Computed values

| Compound | Symmetry | Theory | Atomic volume [Å³ per atom] | measured |
|---|---|---|---|---|
| Cu4BaO4 | P4/nbm, No. 125 | DFT (r2SCAN) | 15 | - |
| NbTaO5 | Pnma, No. 62 | DFT (r2SCAN) | 18 | - |
| CaZnF4 | I41/a | HSEsol | 12 | volume = 13.00 Å³/atom (diffraction) |
| AgBr2 | C2/m, No. 12 | r2SCAN+rVV10 | 27 | - |
| huntite-type SmGa3B4O12 | - | DFT (r2SCAN) | 10 | - |
| Sn2Mg5 | P4_2/mnm, No. 136 | r2SCAN+rVV10 | 24 | - |
| AgY5Te4 | I4/m, No. 87 | DFT (r2SCAN) | 29 | - |
| C15 Fe2Hf | - | DFT (r2SCAN) | 14 | - |
| InSc3S6 | R3, No. 146 | r2SCAN+rVV10 | 21 | - |
| SmLiS2 | R-3m, No. 166 | DFT (r2SCAN) | 21 | - |
| Y2ZrO5 | Cmc21 | DFT (r2SCAN) | 16 | - |
| SnZn2S4 | I-4, No. 82 | DFT (r2SCAN) | 22 | - |
| AlMn6Ge | C2/m, No. 12 | DFT (r2SCAN) | 14 | - |
| ZrGeO4 | I4_1/amd, No. 141 | DFT (r2SCAN) | 12 | ZrGeO4 (I41/a): volume = 10.41 Å³/atom (diffraction) |
| Ho(SH)S | P21/m | DFT (r2SCAN) | 19 | - |
| Pb2Mg5 | Ibam, No. 72 | DFT (r2SCAN) | 24 | - |
| Al2SrO4 | P6_3, No. 173 | DFT (r2SCAN) | 14 | volume = 13.96 Å³/atom (diffraction) |
| Ag2InAlSe2S2 | C2 | hybrid DFT (HSE06) | 25 | - |
| RhFe7 | Im-3m, No. 229 | DFT (r2SCAN) | 12 | - |
| BaCdPF | P4/nmm | DFT (r2SCAN) | 23 | - |
| Be2Zr3B4 | C2/m, No. 12 | DFT (r2SCAN) | 11 | - |
| PbCo2H3P3O9 | R3m, No. 160 | r2SCAN+U | 12 | volume = 11.55 Å³/atom (293 K, diffraction) |
| VCaO2 | Fd-3m, No. 227 | r2SCAN+U | 12 | - |
| TaZr2C2 | P-3m1, No. 164 | DFT (r2SCAN) | 15 | - |
| α-PbO2-type MgH2 | - | r2SCAN+rVV10 | 10 | MgH2 (P42/mnm): volume = 10.27 Å³/atom (diffraction) |
| BaTb2Se4 | Pnma | DFT (r2SCAN) | 29 | - |
| NiSc2S | Cmcm, No. 63 | DFT (r2SCAN) | 17 | - |
| BiPdSe | F-43m | r2SCAN+rVV10 | 23 | - |
| CdSO4 | Cmcm, No. 63 | hybrid DFT (HSE06) | 13 | CdSO4 (Pmn21): volume = 12.12 Å³/atom (diffraction) |
| Cr3N2 | R-3c, No. 167 | DFT (r2SCAN) | 10 | - |
| Co10Ge3O16 | R-3m, No. 166 | r2SCAN+U+rVV10 | 10 | volume = 10.18 Å³/atom (295 K, diffraction) |
| RuBa3NaO6 | R-3c, No. 167 | DFT (r2SCAN) | 16 | volume = 15.91 Å³/atom (diffraction) |